First-principles data

formula  symmetry  case  theory  result  observed
ZrTiSi2  Pmc21  -1% uniaxial strain along [001]  r2SCAN  lattice parameter a 3.730 angstrom; length of lattice vector b 5.179 angstrom; c 6.727 angstrom; density 4.990 g/cm³; average distance from each atom to its closest neighbor 2.538 angstrom; minimum distance from Ti to its nearest neighbors 2.654 angstrom  -
AlRh4Zr2Sb  R-3m, #166  biaxially strained by -1% in the (0001) plane  r2SCAN  lattice parameter a 4.441 angstrom; c 23.05 angstrom; density 9.402 g/cm³; average distance from each atom to its closest neighbor 2.654 angstrom; minimum distance from Sb to its nearest neighbors 2.866 angstrom; maximum distance from Sb to its first-shell neighbors 3.232 angstrom  -
Zn2KBO3Cl2  R32, #155  biaxially strained by +0.8% in the (0001) plane  PBEsol  lattice parameter a 4.994 angstrom; c 25.52 angstrom; density 2.708 g/cm³; average distance from each atom to its closest neighbor 1.898 angstrom; minimum distance from O to its nearest neighbors 1.380 angstrom; maximum distance from O to its first-shell neighbors 1.380 angstrom  unstrained Zn2KBO3Cl2 (R32): a = 4.962, c = 26.386 Å (293 K, X-ray diffraction)
ordered AgAl0.5In0.5Te2  I-4, #82  biaxially strained by +1.6% in the (001) plane  r2SCAN  lattice parameter a 6.545 angstrom; c 12.19 angstrom; density 5.519 g/cm³; average distance from each atom to its closest neighbor 2.707 angstrom; minimum distance from Al to its nearest neighbors 2.642 angstrom; maximum distance from Al to its first-shell neighbors 2.642 angstrom  -
NbV2TiO8  C2/m, #12  biaxially strained by +1% in the (010) plane  PBE  lattice parameter a 9.435 angstrom; length of lattice vector b 5.883 angstrom; c 4.719 angstrom; density 4.699 g/cm³; average distance from each atom to its closest neighbor 1.961 angstrom; minimum distance from V to its nearest neighbors 1.953 angstrom  -
NbLuP2I2  Pm, #6  biaxially strained by +4.5% in the (100) plane  PBE+D3(BJ)  lattice parameter a 6.068 angstrom; length of lattice vector b 3.981 angstrom; c 7.000 angstrom; density 5.731 g/cm³; average distance from each atom to its closest neighbor 2.645 angstrom; minimum distance from I to its nearest neighbors 3.015 angstrom  -
thortveitite-type indium disilicate  -  biaxially strained by +0.75% in the (100) plane  PBE  lattice parameter a 6.684 angstrom; length of lattice vector b 8.819 angstrom; c 4.801 angstrom; density 4.795 g/cm³; average distance from each atom to its closest neighbor 1.737 angstrom; minimum distance from In to its nearest neighbors 2.154 angstrom  In2Si2O7 (C2/m): a = 6.626, b = 8.604, c = 4.707 Å (single crystal, 300 K, single-crystal X-ray diffraction, on the paper's own axes); unstrained In2Si2O7 (C2/m): density = 5112 kg/m³, or 5.112 g/cm³
ordered Hf0.25Zr0.75O2  P-4m2, #115  biaxially strained by -2.4% in the (001) plane  PBEsol  lattice parameter a 3.494 angstrom; c 10.46 angstrom; density 7.545 g/cm³; average distance from each atom to its closest neighbor 2.048 angstrom; minimum distance from Zr to its nearest neighbors 2.049 angstrom; maximum distance from Zr to its first-shell neighbors 2.051 angstrom  -